We ran PBEsol on MnFeNi6 (Fm-3m, no. 225) (biaxially strained by -2.25% in the (001) plane) and found that its magnetic moment is 1.20 μB/atom. When MnCl2 (C2/m) (+2.4% biaxial strain in the (001) plane) is calculated with HSE06, the magnetic moment is 0.00 μB/atom. When cobalt monosilicide (P4/mmm, no. 123) is calculated with SCAN, the magnetic moment is 0.37 μB/atom. We ran LDA on fluorite PrO2 (pressure: 12 GPa) and found that its magnetic moment is 0.33 μB/atom. We ran PBE+U on BaCoF4 (Cmc21, no. 36) and found that its magnetic moment is 0.00 μB/atom. When MnCoPtNi (Pmmm) is calculated with WC, the magnetic moment is 1.10 μB/atom. We ran PBE on antiperovskite Fe3GaN (FM state) and found that its magnetic moment is 1.06 μB/atom. We ran LDA on TiNiCuAl (P4mm) (-1.2% biaxial strain in the (001) plane) and found that its magnetic moment is 0.00 μB/atom. When Ca2FeNbO6 (P4/mmm, no. 123) is calculated with r2SCAN, the magnetic moment is 0.44 μB/atom. We ran PBE on copper(I) gallium oxide (P3m1, no. 156) and found that its magnetic moment is 0.04 μB/atom. We ran PBE on Co2SiWO7 (Cm, no. 8) and found that its magnetic moment is 0.55 μB/atom. We ran PBE on CdMnTe2 (P4/mmm, no. 123) (remark: not the ground state) and found that its magnetic moment is 1.20 μB/atom. When ordered MnGa0.5Al0.5Sn (P4mm, no. 99) (ferromagnetic (001) planes stacked antiferromagnetically) is calculated with LAK, the magnetic moment is 0.00 μB/atom. We ran LDA on bcc Fe (Im-3m) and found that its magnetic moment is 2.03 μB/atom. In experiments on Fe (Im-3m), the saturation moment per atom is 2.21 μB (0 K). We ran PBE on CoAg (P-6m2, no. 187) (under uniaxial strain of -2% in the [11-20] direction) and found that its magnetic moment is 0.87 μB/atom. We ran PBE+U on AgMnTaO4 (P4322, no. 95) and found that its magnetic moment is 0.00 μB/atom. We ran r2SCAN on chromium thiobromide (Pmmn, no. 59) (FM state) and found that its magnetic moment is 1.00 μB/atom. Experiment gives CrSBr (orthorhombic layered van der Waals, Pmmn) a saturation moment per atom of 0.9167 μB (single crystal, in a saturating field, magnetization). We ran revTPSS on Li2MnCoAs2 (P-4m2, no. 115) (biaxially strained by +1.2% in the (001) plane) (remark: doubtful) and found that its magnetic moment is 0.30 μB/atom. When EuV6Ge6 (P6/mmm, no. 191) is calculated with PBE+U, the magnetic moment is 0.00 μB/atom. When a 2D sheet of cobaltous chloride is calculated with HSE06, the magnetic moment is 1.00 μB/atom. We ran PBEsol on Fe3Co2Pt (P-3m1, no. 164) (lattice fixed to that of Fe3Co2Ni) and found that its magnetic moment is 2.01 μB/atom. When MnRuCo2Pt2Ni2 (P4/mmm, no. 123) is calculated with PBEsol, the magnetic moment is 1.10 μB/atom. We ran WC on chromium monoselenide (P63/mmc, no. 194) and found that its magnetic moment is 0.00 μB/atom. When Ca4ZrMn3O12 (Amm2) is calculated with r2SCAN, the magnetic moment is 0.15 μB/atom. When FeCoPtNi (Pmmm, no. 47) (under uniaxial strain of +1.5% in the [010] direction) is calculated with PBEsol, the magnetic moment is 1.40 μB/atom. When unstrained Fe0.25Co0.25Ni0.25Pt0.25 (alloy, Fm-3m) is measured, the saturation moment per atom is 1.464 μB (magnetization isotherm at 50 K). We ran LDA on MnFe4Co3 (Pm, no. 6) (under uniaxial strain of -1.5% in the [001] direction) and found that its magnetic moment is 2.04 μB/atom. When Co2Cu (I4/mcm) is calculated with LDA, the magnetic moment is 1.08 μB/atom. We ran PBEsol on FeNbS2Se2 (P-6m2) and found that its magnetic moment is 0.27 μB/atom. We ran LDA on HfVPtTe6 (P3m1, no. 156) (biaxially strained by +1.5% in the (0001) plane) and found that its magnetic moment is 0.16 μB/atom. We ran WC on BaMnO3 (P63mc) (+1.5% biaxial strain in the (0001) plane) and found that its magnetic moment is 0.60 μB/atom. When erbium orthoniobate (I-4m2, no. 119) (biaxially strained by +3% in the (001) plane) is calculated with PBEsol, the magnetic moment is 0.50 μB/atom. When NaMn7O7F (P3m1, no. 156) (under uniaxial strain of +1.6% in the [0001] direction) is calculated with r2SCAN (remark: not the ground state), the magnetic moment is 2.19 μB/atom.